[HSE12s] IrB2 (iridium diboride) [Pmmn, no. 59], (001) slab, 8.0 Å film: near-Fermi-level density of states (DOS, window half-width ≈ 0.2 eV) = 0.275 states/eV per atom
[PBEsol] Mg3Y3PdGa2 [P31m], neutral Pd-on-Mg antisite, 27-atom cell: near-Fermi-level density of states (DOS, window half-width ≈ 0.4 eV) = 0.797 states/eV per atom
[r2SCAN+SOC] YLa5Sb6 [C2/m, no. 12], Sb(i)^0 center, 36-atom cell, from the pure elements (remark: doubtful: it includes the strain energy of another functional's geometry): energy of formation = 2.65 eV
[r2SCAN] Cs2LiFeCl6, (110) film, about 14 Å thick (remark: not the ground state): E_vac − E_CBM = 5.67 eV
[MS-PBEl] CuSrP [P-6m2, no. 187], He(i)^0 center, 24-atom cell: near-Fermi-level density of states (DOS, window half-width ≈ 0.4 eV) = 0.189 states/eV per atom
[DD-r2SCANH] InCsBr2 [C2/c, no. 15]: theoretical widest gap in the density of states around EF = 4.037 eV, theoretical gap between the highest occupied and lowest unoccupied levels = 4.037 eV
[HSE06] Bi2BaO6(10-11) surface [P-31m, no. 162], 11.1 Å film: theoretical bandgap = 2.76 eV; vs experiment: bulk Bi2BaO6 (P-31m): band gap 2.6 eV (powder, 295 K, diffuse reflectance)
[PBEsol] CuWTi(100) surface [P4/nmm, no. 129], 6.3 Å film: surface energy = 3.05 J/m²
[r2SCAN] Zr2NbIn [P4/mmm], (110) surface, 12.4 Å film: work function Φ = 4.26 eV
[WC] GaVO4 (gallium vanadate) [Cmcm, no. 63], Sn(Ga) center, 1 in 6 (remark: doubtful: it includes the strain energy of another functional's geometry): ΔE_sub = 1.92 eV
[HSE06] HgP2 [P43212]: theoretical bandgap = 1.93 eV
[PBEsol] GdSI, Cl substituting for S in a sheet, 1 in 12: total spin moment ms of the cell = 83 Bohr magnetons, maximum atom-resolved spin moment = 6.877 Bohr magnetons
[SevenNet-l3i5 (machine-learned potential)] SnCdRb2Cl6(10-10) surface [R-3, no. 148], 6.6 Å film: surface energy = 0.11 J/m²
[r2SCAN+SOC] TaH2 (tantalum dihydride) [Fm-3m, no. 225]: volume = 7.6 A^3/atom
[r2SCAN+SOC] Cu3La2Si [P6_3/mmc, no. 194], V(Si)^0 center, 36-atom cell: near-Fermi-level density of states (DOS, window half-width ≈ 0.4 eV) = 0.449 states/eV per atom
[HSE06] Sc2YS3(10-10) surface [P-3m1, no. 164], 6.4 Å film: work function Φ = 3.76 eV
[LDA] CuSbSe [P2_13, no. 198] (remark: doubtful: it includes the strain energy of another functional's geometry): formation enthalpy = -0.10 eV atom⁻¹
[HSE06] bcc sodium(111) surface, 14.5 Å film (remark: doubtful): near-Fermi-level density of states (DOS, window half-width ≈ 0.2 eV) = 0.590 states/eV per atom
[r2SCAN+D3(BJ)-ATM] In5Ga3Se4S4 [P1], neutral Se vacancy (site 4 of 4), 32-atom cell: theoretical widest gap in the density of states around EF = 0.764 eV, theoretical gap between the highest occupied and lowest unoccupied levels = 0.764 eV
[PBEsol] Ta2Mo [I4/mmm], neutral Ta-on-Mo antisite, 27-atom cell: near-Fermi-level density of states (DOS, window half-width ≈ 0.4 eV) = 0.958 states/eV per atom
[GAM] orthorhombic AgCNS, Te(Ag) center, 1 in 8: total spin moment ms of the cell = 0.999 Bohr magnetons, maximum atom-resolved spin moment = 0.250 Bohr magnetons
[r2SCAN] PdU2S4 [Fdd2, no. 43]: maximum atom-resolved spin moment = 2.059 Bohr magnetons
[MACE-MPA-0 (machine-learned potential)] MoW4Si10 [C2/m, no. 12]: formation enthalpy = -0.39 eV atom⁻¹
[optB86b-vdW] Sc2TaNbGe2, (001) film, about 15 Å thick, with Zr for the outermost Sc: near-Fermi-level density of states (DOS, window half-width ≈ 0.2 eV) = 1.101 states/eV per atom